DFT results

crystal, symmetry, case, method, remark, result, observed
Sc₂CuPd, "Fm-3m, #225", at the lattice parameters of PdCuAl₂, GGA-PBEsol, -, calculated band gap 0.00 eV, -
SnAg₅, "C2, #5", -2% (100) biaxial strain, GGA-PBEsol, without LO-TO splitting, highest zone-center phonon 176 cm⁻¹, -
MAX-phase niobium gallium carbide, -, +1.2% (11-20) biaxial strain, PBEsol+DMFT, -, calculated band gap 0.00 eV, -
Hf3Mo2Pd, P4/mmm, on the lattice of Nb3Mo2Pd, r²SCAN, -, mean distance to the nearest neighbour 2.773 Å; mean distance from the Hf site to its 14 nearest neighbours 2.975 Å, -
Pt₂KCs₃H₄, "P-4m2, #115", -, PET-OMAD-S (machine-learned potential), -, bulk modulus 14 GPa, -
NiPtCo₂Cu₂, "P4/mmm, #123", -0.5% (001) biaxial strain, DFT-LDA, -, density of states within about 0.2 eV of the Fermi level 1.210 states/eV per atom; spin polarisation near the Fermi level -65.98 %; largest spin moment on one atom 1.662 μB, -
NiMoAs, "P-62m, #189", -, MACE-MPA-0 (machine-learned potential), -, lowest optical phonon at the zone centre (negative if imaginary) 73.73 cm⁻¹, -
AlGaB₂As₄, "Amm2, #38", -, PET-OMAD-S (machine-learned potential), -, volume 17.9 Å³ per atom, -
Sn₂Cd₂LaBa, "P-3m1, #164", -, r²SCAN, doubtful: it relaxed to a cell whose proportions differ from the given one's by over 8%, volume 31.6 Å³ per atom, -
Sr2SnI6, C2/m, +3% biaxial strain in the (001) plane, HSE06+D3(BJ), -, volume 43.4 Å³ per atom, -
Sn₂Ru₂LaY, "P4mm, #99", -, r²SCAN, -, volume 24.1 Å³ per atom, -
Al₂SeSBr₂, "P-1, #2", -, r²SCAN+D3(BJ), -, volume 27.2 Å³ per atom, -
Co₃Cr, "Pm-3m, #221", -, PET-OMat-S (machine-learned potential), -, volume 10.7 Å³ per atom, -
CsSbI₆, "R-3m, #166", -, PET-OMat-S (machine-learned potential), without LO-TO splitting, highest zone-center phonon 123 cm⁻¹, -
Mo₄CoNb, "Cmm2, #35", at the lattice parameters of NbWMo₄, r²SCAN, -, magnetic moment 0.35 μB per atom, -
BiZnCsF₆, "P312, #149", "-1.5% biaxial strain parallel to (10-10), zero out-of-plane strain", TASK, -, calculated smallest direct gap 6.670 eV, -
Ti2Ta, Cmcm, -, HSEsol+SOC, "doubtful: the k-mesh, or the interpolation on it, may be too coarse", density of states within about 0.2 eV of the Fermi level 0.835 states/eV per atom, -
Al₂GaSb₃, "Immm, #71", -, GGA-PBEsol, without LO-TO splitting, highest zone-center phonon 238 cm⁻¹, -
Bi₄SeTe₅, "R-3m, #166", +1.6% [1-100] uniaxial strain, TASK, -, calculated band gap 0.84 eV, -
barium hexafluorostannate (BaSnF₆), "R-3m, #166", -2% [11-20] uniaxial strain, DD-RSH-CAM+SOC, -, calculated smallest direct gap 11.85 eV, -
CuLa₂CaBa, "P4/mmm, #123", -, LAK, -, calculated band gap 0.00 eV, -
CdAg₂GeTe₄, "I-42m, #121", -, PET-OMAD-S (machine-learned potential), -, shear modulus (Hill average) 15.38 GPa; Young's modulus (Hill average) 41.40 GPa; elastic constant C11 58.55 GPa; elastic constant C12 39.12 GPa; elastic constant C13 37.87 GPa; elastic constant C33 56.68 GPa, -
K₂Cs₂OAt₂, "I4/mmm, #139", -, r²SCAN, -, density 4.364 g/cm³; mean distance to the nearest neighbour 3.061 Å; lattice constant a 5.581 Å; lattice constant c 19.06 Å; mean distance from the K site to its 2 nearest neighbours 2.791 Å, -
TiReB₂, "Amm2, #38", -, HSE, -, density of states within about 0.2 eV of the Fermi level 0.323 states/eV per atom; mean Fermi velocity 5.944 10⁵ m/s; shear modulus (Hill average) 223.4 GPa; Young's modulus (Hill average) 543.6 GPa; Poisson's ratio (Hill average) 0.217; longitudinal speed of sound in a polycrystal 7.560 km/s, -
LuRbO₂, "P6₃/mmc, #194", -, GGA-PBEsol, -, elastic constant C33 172.7 GPa; elastic constant C44 33.92 GPa; Poisson's ratio (Hill average) 0.255; longitudinal speed of sound in a polycrystal 4.642 km/s; transverse speed of sound in a polycrystal 2.664 km/s; elastic Debye temperature 350.3 K, -
MnGaGe, P4/nmm, +2.25% shear strain between [110] and [001], HSE12s, doubtful, energy relative to the unstrained cell 1.018 meV/atom; shear stress 0.774 GPa, -
hexagonal SnNi₃, -, +2.4% [1-100] uniaxial strain, MACE-MPA-0 (machine-learned potential), -, "energy relative to the unstrained cell 3.842 meV/atom; uniaxial stress, positive in tension 3.905 GPa", -
ZnPtBa₂, "Amm2, #38", -, HSE, without LO-TO splitting, highest zone-center phonon 164 cm⁻¹, -
IrTa₂Ti, "P4₂/mmc, #131", -, GGA-PBEsol, -, phonon-limited resistivity at 300 K 24.8 μΩ cm, -
Sn₂Pd, "Pnnm, #58", -, BEEF-vdW, -, density of states within about 0.2 eV of the Fermi level 0.446 states/eV per atom; shear modulus (Hill average) 20.30 GPa; Young's modulus (Hill average) 54.97 GPa; Poisson's ratio (Hill average) 0.354; longitudinal speed of sound in a polycrystal 3.369 km/s; transverse speed of sound in a polycrystal 1.601 km/s, -
fcc iridium, -, +0.8% [110] uniaxial strain, r²SCAN, -, calculated band gap 0.00 eV, "unstrained Ir (Fm-3m): band gap = 0 eV (a metal, no gap)"
Mo₃TaTi₂, "Cmm2, #35", -, HSE, -, calculated band gap 0.00 eV, -